Simulation summary

With r2SCAN meta-GGA, we obtain for ReSeTe (space group P6̄m2) a net magnetic moment of 0.26 μB/atom.
With PBE+U, we obtain for F₁₂Mn₃Rb₂Zr (space group R3̄m) a net magnetic moment of 0.28 μB/atom.
Calculations on AlLu₂O₆Ti (space group Fm3̄m) with DFT (PBEsol) yield a net magnetic moment of 0.06 μB/atom.
With DFT (PBEsol), we obtain for Co₃Pd (space group C2/m) a net magnetic moment of 1.38 μB/atom.
Calculations on L12 MnZn3 (space group Pm-3m) with DFT (PBE) (remark: not the ground state) yield a net magnetic moment of 0.65 μB/atom.
Calculations on MnNi₆Pt (space group Fm3̄m) (-0.75% [001] uniaxial strain) with DFT (PBEsol) yield a net magnetic moment of 0.91 μB/atom.
Calculations on CsFeNb2O7 (space group Pmc21) with r2SCAN meta-GGA yield a net magnetic moment of 0.00 μB/atom.
Calculations on V4Sn2O9F2 (space group C2/m) with r2SCAN meta-GGA yield a net magnetic moment of 0.23 μB/atom.
With SCAN, we obtain for FeLaSe₃ (space group Pm3̄m) a net magnetic moment of 0.68 μB/atom.
Calculations on Fe5Co3Pt2 (space group P4/mmm) (-1% biaxial strain in the (001) plane) with DFT-LDA yield a net magnetic moment of 1.88 μB/atom.
With PBE+U, we obtain for Cr₂F₁₈Li₆Ti (space group P3̄m1) a net magnetic moment of 0.15 μB/atom.
When FePt (P4/mmm) is measured, the net moment is 1.7 μB/atom. Calculations on fct iron platinum with DFT-LDA yield a net magnetic moment of 1.63 μB/atom.
As measured, SrRuO3 (Pnma) has a net moment of 0.324 μB/atom (roughly, extrapolated to 0 K, by SQUID magnetometry, on a single crystal). Calculations on SrRuO3 (space group I4/mcm) (+2% biaxial strain in the (001) plane, other dimensions held) with DFT (PBE) yield a net magnetic moment of 0.39 μB/atom.
With r2SCAN meta-GGA, we obtain for Se₄Ti₃ (space group C2/m) (+4.5% [001]/[010] shear strain) a net magnetic moment of 0.52 μB/atom.
With HSEsol, we obtain for Cr2OSBr2 (space group Pmm2) a net magnetic moment of 1.00 μB/atom.
Calculations on Cr₂Hf₅N₈W (space group Cm) with HSE06 hybrid DFT (remark: not the ground state) yield a net magnetic moment of 0.35 μB/atom.
With DFT (PBE), we obtain for CoFe₂Ir₃Pt₂ (space group Pmm2) a net magnetic moment of 0.95 μB/atom.
With HSE06 hybrid DFT, we obtain for CsLiCoF4 (space group P4/mmm) a net magnetic moment of 0.00 μB/atom.
With r2SCAN meta-GGA, we obtain for rock-salt iron(II) oxide (+3.38% [110]/[001] shear strain) a net magnetic moment of 2.00 μB/atom.
Calculations on manganese chloride (MnCl₂) (space group C2/m) (-3.6% equibiaxial strain in (001)) with r2SCAN+rVV10 yield a net magnetic moment of 0.00 μB/atom.
Calculations on Mn2NCl (space group Pm) with HSE06 hybrid DFT yield a net magnetic moment of 0.00 μB/atom.
Calculations on HgMnSSe (space group R3m) (at the lattice parameters of CdMnSSe) with DFT (PBEsol) yield a net magnetic moment of 0.00 μB/atom.
With PBEsol+U, we obtain for TlMnF3 (space group Pm-3m) a net magnetic moment of 0.00 μB/atom.
With LDA+U, we obtain for CoO₂Zn (space group P3m1) (remark: not the ground state) a net magnetic moment of 0.75 μB/atom.
With DFT (PBE), we obtain for CrN₅NbW₃ (space group P3m1) (-0.5% equibiaxial strain in (0001)) a net magnetic moment of 0.07 μB/atom.
With DFT-LDA, we obtain for manganese iodide (MnI₂) (space group C2/m) (+1.6% strain along the [010] axis, no transverse cell relaxation) a net magnetic moment of 0.00 μB/atom.
With DFT (PBE), we obtain for AuBe5-type Ni₅Zr (space group F4̄3m) (-1.6% equibiaxial strain in (111)) (remark: doubtful) a net magnetic moment of 0.09 μB/atom.
With r2SCAN+rVV10, we obtain for FeN₂Pb₂ (space group I4/mmm) a net magnetic moment of 0.72 μB/atom.
Calculations on Co₂FePt (space group Pmm2) with LDA (VWN) yield a net magnetic moment of 1.53 μB/atom.
With PBEsol+U, we obtain for cesium nickel chloride (CsNiCl₃) (space group P6₃/mmc) (-1.2% [0001] uniaxial strain) a net magnetic moment of 0.40 μB/atom.
With DFT-LDA, we obtain for Cu₂Mn₃PtSb₃ (space group P3m1) a net magnetic moment of 1.41 μB/atom.
With DFT (PBEsol), we obtain for C14 Mn₂Zr (space group P6₃/mmc) (remark: doubtful) a net magnetic moment of 0.33 μB/atom.